TiWO5 (space group Pmm2), -0.8% uniaxial strain along [010] by r2SCAN meta-GGA => calculated direct band gap 0.778 eV
InGa2P3 (space group P3m1), -3% uniaxial strain along [0001], other dimensions held by GW (G0W0 from PBE) => calculated direct band gap 1.782 eV
tetragonal sodium alanate, -1.5% biaxial strain in the (001) plane by GW (G0W0 from PBE) => calculated direct band gap 7.158 eV
Cs6OBr4 (space group R-3c) by PBEsol+D3(BJ) => calculated direct band gap 2.021 eV
wurtzite zinc telluride by HSE06 hybrid DFT => calculated direct band gap 1.768 eV; vs expt.: ZnTe (P63mc): band gap 2.3 eV (nanostructure, micro-photoluminescence of single nanowires at room temperature)
cubic perovskite potassium niobate by GW (G0W0 from LDA) => calculated direct band gap 3.331 eV
ordered Ga0.5Sc0.5N (space group Cm), on the lattice of GaAlN2 by r2SCAN meta-GGA => calculated direct band gap 3.954 eV
alpha-germanium nitride, +2% uniaxial strain along [0001], other dimensions held by HSE06@PBE => calculated direct band gap 3.296 eV
PbSi5N8 (space group Pm) by DFT (PBEsol) => calculated direct band gap 1.879 eV
CdHgPCl (space group Pmm2) by PBE+D3(BJ) => calculated direct band gap 1.228 eV
ordered Sn0.25Si0.25Ge0.5 (space group Cm) by PBE0 => calculated direct band gap 1.311 eV
Ge2ZrTiO8 (space group P2), -1.5% biaxial strain in the (001) plane by mBJ => calculated direct band gap 3.884 eV
Cd2As2O7 (space group C2/m), on the lattice of Mg2As2O7 by DFT (PBEsol) => calculated direct band gap 2.646 eV
LaScBr4Cl2 (space group Pm), -0.75% uniaxial strain along [001] by DFT (PBEsol) => calculated direct band gap 2.344 eV
ordered AlAs0.2Sb0.8 (space group R3m), -2% biaxial strain in the (0001) plane by DFT (PBEsol) => calculated direct band gap 0.463 eV
sinoite (disilicon dinitride oxide), -1% uniaxial strain along [100] by HSE06@PBE => calculated direct band gap 6.473 eV
ordered SnS0.5Se1.5 (space group P3m1) by DFT-LDA => calculated direct band gap 0.818 eV
Ge2SSe (space group P21/m), +3% shear strain between [100] and [010] by DFT-LDA => calculated direct band gap 0.920 eV; vs expt.: unstrained Ge2SSe (alloy, Pnma): smallest direct gap 1.38 eV (polarised absorption and photoreflectance)
PbCdSe2 (space group Cm), on the lattice of PbZnSe2 by HSE06@PBE => calculated direct band gap 1.597 eV
BaSc2ZrO6 (space group P2_1/c) by HSE06 hybrid DFT => calculated direct band gap 4.701 eV
As2SiWO8 (space group Pm), on the lattice of Sb2SiWO8 by PBE0@PBE => calculated direct band gap 4.416 eV
SnSi5C6 (space group P3m1), -1.2% biaxial strain in the (10-10) plane by HSE03 => calculated direct band gap 3.120 eV
ordered ZnS0.5Se0.5 (space group P3m1), +1.5% biaxial strain in the (0001) plane, other dimensions held by GLLB-SC => calculated direct band gap 2.819 eV
BST50 (space group P4/mmm) by HSE06 hybrid DFT => calculated direct band gap 3.283 eV; vs expt.: BaSrTi2O6 (alloy, Pm-3m): smallest direct gap 3.96 eV (film, optical transmittance)